Computed values

HSE06@PBE run on WSSe, neutral S vacancy (site 2 of 3) in a sheet, 27-atom cell finished: theoretical largest energy gap near the Fermi level = 1.675 eV, theoretical energy gap between occupied and unoccupied states = 1.675 eV
DFT-HSE06 run on Na3S3SbSe (R3m), Mo incorporated on the Sb sublattice, 1 of 4 replaced finished: theoretical largest energy gap near the Fermi level = 1.592 eV, theoretical energy gap between occupied and unoccupied states = 0.000 eV, net spin magnetic moment per cell = 1 μ_B, largest local spin magnetic moment μ_spin = 0.634 μ_B
DFT-HSE06 run on C6Si5Sn (P3m1), N incorporated on the C sublattice (site 6 of 6), 16.7% N substitution (remark: doubtful: the moment doesn't fit the electron count, so bands are partly filled on this k-mesh) finished: theoretical largest energy gap near the Fermi level = 0.996 eV, theoretical energy gap between occupied and unoccupied states = 0.000 eV, net spin magnetic moment per cell = 0.889 μ_B, largest local spin magnetic moment μ_spin = 0.195 μ_B
HSEsol run on AlInS3 (R32) finished: theoretical largest energy gap near the Fermi level = 2.623 eV, theoretical energy gap between occupied and unoccupied states = 2.623 eV
r2SCANh run on SrTiO3 (Amm2), neutral Sr vacancy, 30-atom cell (remark: doubtful: the moment doesn't fit the electron count, so bands are partly filled on this k-mesh) finished: theoretical largest energy gap near the Fermi level = 2.694 eV, theoretical energy gap between occupied and unoccupied states = 0.000 eV, net spin magnetic moment per cell = 0.999 μ_B, largest local spin magnetic moment μ_spin = 0.141 μ_B; vs measured: undoped SrTiO3 (perovskite): band gap = 3.2 eV (approximate value)
DFT-PBEsol run on Al3La3N2O6 (Cm), neutral La-on-Al antisite (3-fold site), cell size N_atoms = 28 finished: theoretical largest energy gap near the Fermi level = 2.485 eV, theoretical energy gap between occupied and unoccupied states = 2.485 eV
HSE06@PBE run on rutile HfO2, neutral vacancy on the O sublattice, cell size N_atoms = 24 finished: theoretical largest energy gap near the Fermi level = 3.270 eV, theoretical energy gap between occupied and unoccupied states = 2.027 eV; vs measured: undoped HfO2 (phase not stated): band gap = 5.65 eV (300 K)
TPSS run on CSi (Cmc21), with +2% equibiaxial strain applied parallel to (11-20) finished: theoretical largest energy gap near the Fermi level = 1.956 eV, theoretical energy gap between occupied and unoccupied states = 1.956 eV; vs measured: unstrained CSi (phase not stated): band gap = 3.0 eV (indirect)
DFT-HSE06 run on NiO (R-3m), Li substituting for Ni, 1 in 14 finished: theoretical largest energy gap near the Fermi level = 4.036 eV, theoretical energy gap between occupied and unoccupied states = 0.000 eV, net spin magnetic moment per cell = 1 μ_B, largest local spin magnetic moment μ_spin = 1.647 μ_B; vs measured: undoped NiO (R-3m): band gap = 4.0 eV (powder, O K-edge x-ray emission and absorption)
PBE0@PBE run on β-N4Si3 (P63/m), C incorporated on the N sublattice (site 1 of 2), 3.12% C substitution (remark: doubtful) finished: theoretical largest energy gap near the Fermi level = 3.103 eV; vs measured: undoped N4Si3 (amorphous): band gap = 5.0 eV (298 K)
HSE03 run on Ba2InTe5Y (P21) finished: theoretical largest energy gap near the Fermi level = 1.276 eV, theoretical energy gap between occupied and unoccupied states = 1.276 eV; vs measured: Ba2InTe5Y (Cmc21): band gap = 1.36 eV (powder, diffuse reflectance)
DFT (LDA) run on Cl3Cu4I (R3m), S incorporated on the I sublattice, ε_biaxial = -1%, strain plane (111) in the ordered-cell basis, doping level 1/4 finished: theoretical largest energy gap near the Fermi level = 0.541 eV, theoretical energy gap between occupied and unoccupied states = 0.000 eV